Simulation summary

compound; symmetry; system; functional; result; measured
RuWO5; Amm2; +0.75% biaxial strain in the (100) plane; PBEsol; "a 3.724 Å; cell parameter along the b axis 3.933 Å; unit cell dimension c 12.37 Å; density 6.688 g/cm^3; mean nearest-neighbor separation 1.883 Å; shortest O–X distance (X in the first shell) 1.794 Å"; -
ordered Cd0.5Zn0.5Se0.75Te0.25; Pm; -; PBEsol; "a 6.919 Å; cell parameter along the b axis 4.206 Å; unit cell dimension c 7.272 Å; density 5.650 g/cm^3; mean nearest-neighbor separation 2.509 Å; angle β between the conventional lattice vectors a and c 90.01 °"; -
anatase (titania); -; +3% biaxial strain in the (001) plane; PBEsol; "a 3.886 Å; unit cell dimension c 9.189 Å; density 3.822 g/cm^3; mean nearest-neighbor separation 1.954 Å; shortest O–X distance (X in the first shell) 1.954 Å; largest O–ligand distance in the first coordination shell 1.973 Å"; "unstrained TiO2 (I41/amd): a = 3.785, c = 9.52 Å (298 K, diffraction); unstrained TiO2 (anatase, I41/amd): density = 3.9 g/cm³ (theoretical density)"
NaLi2H3; P-3m1; -2% uniaxial strain along [11-20]; PBEsol; "a 3.020 Å; unit cell dimension c 7.438 Å; density 1.142 g/cm^3; mean nearest-neighbor separation 2.088 Å; shortest Li–X distance (X in the first shell) 2.050 Å; largest Li–ligand distance in the first coordination shell 2.095 Å"; -